Calculated properties

Crystal & Space group & System & Method & Remark & Result & observed \\
\hline
Na₃ScO₂N₆ & C2/m, #12 & - & r²SCAN & - & net magnetic moment 0.00 μB/atom & - \\
AgBa₂O₂Cl & R3̄m, #166 & - & r2SCAN+rVV10 & - & density 4.87 g/cm³; energy above competing phases 22 meV/atom; cohesive energy 4.72 eV/atom & - \\
PrNaO₂ & I4₁/amd, #141 & - & r²SCAN & - & formation energy -2.85 eV/atom & - \\
GaTaO4 & I41md & - & HSEsol & - & calculated band gap 4.02 eV & GaTaO4 (P2/c): band gap = 4.61 eV (powder, diffuse reflectance) \\
AlZr₃N & Cmcm, #63 & - & r2SCAN+rVV10 & - & net magnetic moment 0.00 μB/atom & - \\
Bi₂TlSr & P4/mmm, #123 & - & r²SCAN & - & density 9.15 g/cm³; energy above competing phases 23 meV/atom; cohesive energy 2.63 eV/atom; states at Fermi level 0.34 per eV per atom & - \\
CdPd₄Zr₃ & Im3̄m, #229 & - & r²SCAN & - & net magnetic moment 0.00 μB/atom & - \\
FeSr₂O₃F & P4/nmm, #129 & transition: Néel & r2SCAN+U fit to orders, Monte Carlo & - & Néel temperature by the fit to orders 334 K & FeSr2O3F (K2NiF4 type): Néel temperature = 358 K \\
ScMnO₃ & R3m, #160 & - & r2SCAN+U+rVV10 & the magnetic order is undecided & largest atomic moment 3.19 μB; magnetisation 0.00 T & ScMnO3 (hexagonal YMnO3 type, P63cm): ordered moment = 4 μB (for Mn, approximate, neutron diffraction) \\
HgCuSeBr & Pmma, #51 & - & r2SCAN+rVV10 & - & formation energy -0.33 eV/atom & - \\
CoMn₂ThGe & I4mm, #107 & - & r²SCAN & - & density 8.75 g/cm³; cohesive energy 4.53 eV/atom; states at Fermi level 0.68 per eV per atom & - \\
TiFe₂Cl₆ & C2/m, #12 & - & r2SCAN+U+rVV10 & - & net magnetic moment 0.00 μB/atom & - \\
BeCu₂S₂ & I4̄2d, #122 & - & r2SCAN+rVV10 & - & net magnetic moment 0.00 μB/atom & - \\
MnCoNa₂O₄ & Imma, #74 & - & r²SCAN & - & density 4.76 g/cm³; cohesive energy 4.43 eV/atom & - \\
PCl₉ & C2, #5 & - & r2SCAN+D4 & - & density 1.88 g/cm³; energy above competing phases 12 meV/atom & - \\
CdCsAs & P6₃/mmc, #194 & - & r²SCAN & - & net magnetic moment 0.00 μB/atom & - \\
CeH₂P₂O₆ & P3̄m1, #164 & - & r2SCAN+rVV10 & - & calculated band gap 1.69 eV & - \\
HgSiH₄ & P2₁/m, #11 & - & r2SCAN+D4 & - & volume 15.3 Å³/atom & - \\
Fe2CoB & Pnma & - & PBE & - & formation energy -0.19 eV/atom & - \\
PtNiV & Imm2, #44 & - & r²SCAN & - & density 13.15 g/cm³; cohesive energy 5.45 eV/atom; states at Fermi level 0.77 per eV per atom & - \\
BeGeN2 & Pna21 & - & r²SCAN & - & electronic permittivity by r2SCAN 4.93 & - \\
Cd₂KCsF₆ & R32, #155 & - & HSE06 & - & calculated band gap 5.39 eV & - \\
MnB₂O₄ & C222₁, #20 & - & r2SCAN+U & - & net magnetic moment 0.00 μB/atom & - \\
manganese selenide & P6₃mc, #186 & - & PBE & - & largest atomic moment 4.03 μB; magnetisation 0.00 T; lead of parallel spins over the best other order -220 meV per magnetic atom & - \\
Bi₂Ba₃K₃Sb & P6̄2m, #189 & - & HSE06 & - & calculated least direct gap 0.91 eV & - \\
ytterbium oxide & P3̄m1, #164 & - & PBEsol & - & energy to lift an f electron into the empty bands, in the Hubbard-I limit 7.2 eV & - \\
NiLa₂CaO₆ & P2₁/c, #14 & - & PBE & - & calculated band gap 1.42 eV & - \\
AlCaGeH & P3m1, #156 & - & r2SCAN+rVV10 & - & volume 17.5 Å³/atom & - \\
AgCuF6 & R-3 & - & HSE06+D3 & - & volume 12.2 Å³/atom & - \\
PdMgLu & P6̄2m, #189 & - & r²SCAN & - & formation energy -0.68 eV/atom & - \\
ZrHfSr₂O₆ & P2₁/c, #14 & - & r²SCAN & - & net magnetic moment 0.00 μB/atom & - \\
CuMg₂ & I4/mcm, #140 & - & r²SCAN & - & net magnetic moment 0.00 μB/atom & - \\